Computed values

When Ti2AlC (P63/mmc) is measured, a = 3.06, c = 13.62 Å (H phase, Cr2AlC type) and the density is 4.1 g/cm³ (211 MAX phase). PBEsol predicts that Ti2AlC MAX phase has a cell length a of 3.038 Å, a lattice parameter c of 13.63 Å, a ρ of 4.108 g/cm3 and a nearest-neighbor distance averaged over all atoms of 2.285 Å.
In the lab, TaB2 (P6/mmm) shows a resistivity of 14 μΩ cm (295 K, handbook value) and a resistivity of 33 μΩ cm (AlB2 type). r2SCAN gives AlB2-type TaB2 in P6/mmm an ab-plane electron-phonon resistivity at room temperature of 11.74 uOhm cm, a phonon-limited electrical resistivity ρc at room temperature of 11.67 uOhm cm, a λe-ph of 1.109 and an electronic MFP λe (T = 300 K) of 5.594 nm.
PBEsol gives L11 NiCu in R-3m a Debye temperature from elastic constants of 447.3 K.
LDA predicts that B8P7N in P3m1 has an effective mass of electrons of 0.54 m0.
PET-OMAD-S (machine-learned potential) gives HgZnSe2 in R3m a modulus of rigidity (Hill average) of 19.65 GPa, a Hill-averaged Young's modulus of 52.67 GPa, a c11 of 82.84 GPa, a c12 of 39.00 GPa, a c13 of 37.94 GPa and a c33 of 99.68 GPa.
PBEsol gives BaAgTeF in P4/nmm a c13 of 39.87 GPa, a c33 of 50.99 GPa, a c44 of 16.83 GPa, an isotropic Poisson ratio (VRH) of 0.336, a polycrystalline longitudinal elastic wave velocity vl of 3.268 km s⁻¹ and a transverse acoustic velocity vT in polycrystalline form of 1.624 km s⁻¹.
PBE predicts that calcium magnesium metasilicate in R-3 has a calculated energy band gap of 5.2 eV.
SevenNet-0 (machine-learned potential) predicts that ordered RuGe0.5Si0.5 in Fm-3m has a ΔHf of -0.4 eV atom⁻¹.
In experiments on unstrained NbN (fcc, Fm-3m), the resistivity is 78 μΩ cm. r2SCAN predicts that δ′-NbN in P63/mmc (+2.4% biaxial strain in the (0001) plane) has a bulk resistivity at room temperature of 19 uOhm cm.
PBE gives lithium arsenide in Fm-3m an effective mass of electrons of 0.41 m0.
Experiment gives unstrained AlP (zincblende, F-43m) a smallest direct gap of 3.63 eV (at zone centre, extrapolated to 0 K). LDA (VWN) gives cubic aluminum phosphide (+1.5% biaxial strain in the (001) plane) a calculated direct band gap of 2.843 eV.
PBEsol predicts that ordered ZnS0.5Se0.5 in P3m1 has a modulus of rigidity (Hill average) of 30.61 GPa, a Hill-averaged Young's modulus of 80.39 GPa, a c11 of 114.8 GPa, a c12 of 54.55 GPa and a c13 of 42.46 GPa.
PET-OMAD-S (machine-learned potential) predicts that ordered Hf0.75Zr0.25N in Pm-3m has a B0 of 263 GPa.
WC predicts that rock salt scandium nitride in Fm-3m (+1.5% biaxial strain in the (001) plane) has a density of states within about 0.2 eV of the Fermi energy of 0.027 states/eV per atom, a strain energy Es of 7.329 meV per atom and a mean in-plane stress σ∥ (positive = tensile) of 6.739 GPa.
BKS (force field) gives stishovite (silica) in P42/mnm a ΔE (vs. P3121 phase) of -50.71 meV per atom.
r2SCAN predicts that antiperovskite potassium auride oxide (-1.5% biaxial strain in the (001) plane) (remark: doubtful) has a directional harmonic mean hole mass ⟨1/mh*⟩⁻¹ of 1.943 m0.